compound, symmetry, system, functional, remark, average volume per atom [Å³ per atom], observed
Sb2Te3, No. 62, +1.2% axial strain in the [001] direction, PBE+D3(BJ), -, 32, unstrained Sb2Te3 (R-3m): volume = 31.24 Å³/atom (diffraction)
InGaAs2, C2, C2 order, PET-OMAD-S (machine-learned potential), -, 25, -
TaBiCa2O6, No. 87, under 5 GPa, DFT-LDA, -, 13, -
CdI2-type PtSe2, -, +1.2% biaxial strain parallel to (0001), r2SCAN+rVV10, doubtful: it relaxed to a cell whose proportions differ from the given one's by over 8%, 21, unstrained PtSe2 (P-3m1): volume = 20.18 Å³/atom (diffraction)
NbHf2N3, No. 139, -, PET-OMAD-S (machine-learned potential), -, 11, -
In7YN8, No. 65, -, DFT (PBEsol), -, 13, -
RuW7, Im-3m, -, DFT (PBE), -, 16, -
Zn2SnGeN4, Pc, -1.5% biaxial strain in the (010) plane, DFT (PBE), -, 13, -
MoW3O12, No. 148, +2% biaxial strain parallel to (11-20), DFT (PBE), -, 14, -
Cu3VTi2, No. 156, under 15 GPa, DFT (PBEsol), -, 12, -
Mo2Ti, No. 69, +0.5% biaxial strain parallel to (010), DFT (PBE), -, 16, -
VSnSe4, P2/m, -, rVV10, -, 24, -
Sn3Se2Te, No. 139, +2% biaxial strain parallel to (100), PET-MAD-S 1.6 (machine-learned potential), -, 30, -
V2GeO4F2, No. 62, -, r2SCAN meta-GGA, -, 11, volume = 11.33 Å³/atom (diffraction)
CSi7, No. 160, -, DFT (PBEsol), -, 18, -
CdTi4P4S, I4/mmm, at 4 GPa, DFT (PBEsol), -, 18, -